Computed values

We ran WC on Ga2SbSe (R-3m) and found that its calculated band gap is 0.00 eV.
When RbCrF₆ (R3̄) (-2.4% (0001) biaxial strain) is calculated with HSEsol, the calculated band gap is 2.79 eV.
In the lab, LiO (P63/mmc) shows an optical gap of 3.0 eV (powder, 295 K, UV/Vis diffuse reflectance). We ran HSE06 on LiO (P4₂/mnm) and found that its calculated band gap is 5.49 eV.
When HfTiPd₂W₂ (Imm2) (uniaxially strained by +2.25% along [010]) is calculated with HSE06, the calculated band gap is 0.00 eV.
We ran B3LYP on HfSiC₂ (Pmc2₁) (-2.4% (001) biaxial strain) and found that its calculated band gap is 1.29 eV.
We ran HSE06 on AgHg₂GaSe₂S₂ (Fmm2) and found that its calculated band gap is 0.89 eV.
We ran HSE06 on Al₃P₂As (I4̄m2) (+3% (001) biaxial strain) and found that its calculated band gap is 1.91 eV.
When TiPd₇ (Fm3̄m) (+3% (001) biaxial strain) is calculated with HISS, the calculated band gap is 0.00 eV.
Measurements on unstrained AgInSe2 (chalcopyrite, I-42d) find a band gap of 1.24 eV. We ran r²SCAN on AgInSe2 (R-3m) (-0.75% biaxial strain in the (11-20) plane) and found that its calculated band gap is 0.00 eV.
We ran DD-RSH-CAM on InPS₂Se₂ (C2) and found that its calculated band gap is 3.33 eV.
When RbLi2BiBr3Cl3 (P1) is calculated with evGW0@r2SCAN, the calculated band gap is 5.98 eV.
When ordered SnS₁.₅Se₀.₅ (P1̄) is calculated with r2SCAN+D3(BJ)-ATM, the calculated band gap is 1.17 eV.